When La5As4Bi in I4/mmm (-1% uniaxial strain along [110]) is calculated with PBEsol, the average volume per atom is 29.6 Å³ per atom.
We ran LDA on lithium ruthenate in #12 and found that its N(E) within ~0.4 eV of E_F is 0.492 states/eV per atom.
When CuHg2ScSe4 in #8 is calculated with PET-OMAD-S (machine-learned potential), the Hill shear modulus is 12.32 GPa, the modulus of elasticity (Hill average) is 34.26 GPa, the isotropic Poisson ratio (VRH) is 0.390, the longitudinal wave speed c_L in a polycrystal is 3.212 km/s, the transverse acoustic velocity v_T in polycrystalline form is 1.363 km/s and the θ_D from the mean sound velocity is 155.2 K.
When Ta3Nb4Co6 in #166 is calculated with OFR2, the N(E) within ~0.4 eV of E_F is 1.035 states/eV per atom.
We ran EAM (force field) on CoCu in #164 (external pressure of 10 GPa) and found that its average volume per atom is 10.8 Å³ per atom.
We ran MS-PBEl on RbCo2Se2 in #139 (remark: doubtful: it relaxed to a cell whose proportions differ from the given one's by over 8%) and found that its N(E) within ~0.2 eV of E_F is 0.380 states/eV per atom, its spin polarisation in the vicinity of the Fermi level is -4.32 % and its max. atomic spin moment m_s is 2.156 Bohr magnetons. Measurements on it find an ordered moment of 0.59 μB (single crystal, for Co, SQUID-VSM magnetisation).
When TaPtSSe3 in #156 is calculated with r2SCAN, the computed band gap is 0.00 eV.
When Ti3Ru2Ir in I4/mmm (I4/mmm order with 67% unlike pairs) is calculated with PET-MAD-S 1.6 (machine-learned potential), the formation energy from the elements is -0.90 eV per atom.
We ran r2SCAN+D3(BJ) on VWMo2Se8 in #44 and found that its formation energy from the elements is -0.72 eV per atom.
We ran r2SCAN on Ru5Au in #123 and found that its bulk modulus B_0 is 277 GPa.
We ran SCAN+rVV10 on KScSiSe2S2 in #4 and found that its m_e* is 1.61 m0.
We ran CHGNet 0.3.0 (machine-learned potential) on R-phase bismuth iron oxide ([1-100]–[11-20] shear strain: +5.4%) and found that its strain-induced change in total energy is 4.081 meV per atom and its τ is 1.826 GPa.
We ran PBEsol on ordered Rb0.5Na0.5BaP in #115 and found that its m_h* (harmonic average over directions) is 1.135 m0, its Hill shear modulus is 10.43 GPa, its modulus of elasticity (Hill average) is 27.73 GPa, its second-order elastic constant C11 is 42.05 GPa and its second-order elastic constant C12 is 25.48 GPa.
When Bi2RuCoO6 in C2/m is calculated with MACE-MPA-0 (machine-learned potential), the average volume per atom is 13.0 Å³ per atom.
When Sc3Ag2In in #123 is calculated with r2SCAN, the bulk modulus B_0 is 83 GPa.
We ran PET-OMAD-S (machine-learned potential) on Pb3CdSnTe5 in #160 and found that its average volume per atom is 31.6 Å³ per atom.
When C18H18Cl2N2O2 in #2 (under biaxial strain of -1% in the (010) plane) is calculated with HSE06+D3(BJ), the m_e* is 3.15 m0.
We ran HSE06 on ThSi2-type yttrium disilicide (under biaxial strain of +3.6% in the (001) plane) and found that its computed band gap is 0.00 eV. Experiment gives unstrained YSi2 (phase not stated) a band gap of 0 eV (metallic, no gap).
We ran MACE-MPA-0 (machine-learned potential) on Mg2SiS4 in #164 and found that its second-order elastic constant C44 is 24.91 GPa, its isotropic Poisson ratio (VRH) is 0.315, its longitudinal wave speed c_L in a polycrystal is 5.882 km/s, its transverse acoustic velocity v_T in polycrystalline form is 3.057 km/s and its θ_D from the mean sound velocity is 372.8 K.
When Ti3IrCo2 in #164 is calculated with PBEsol, the unit cell dimension a is 4.237 Å, the lattice parameter c is 10.37 Å, the density is 9.345 g/cm^3 and the average distance from each atom to its closest neighbor is 2.545 Å.
When ordered Hg0.375Mg0.625S0.875Se0.125 in #156 is calculated with r2SCAN, the average volume per atom is 24.3 Å³ per atom.
We ran r2SCAN on AgCu2Cl4 in #111 (external pressure of 1 GPa) and found that its R at 589 nm is 4.563 %, its refractive index at 589 nm is 1.532, its Im(ñ) at 589 nm is 0.099, its refractive index at 193 nm is 2.189 and its Im(ñ) at 193 nm is 0.349.
We ran PBEsol on magnesium pyrovanadate in #2 ([010] axis strained by +1%, remaining dimensions unchanged) and found that its computed band gap is 2.76 eV.
We ran PBEsol+D3(BJ) on Rb2MgF2I2 in #139 and found that its computed lowest direct bandgap is 3.325 eV.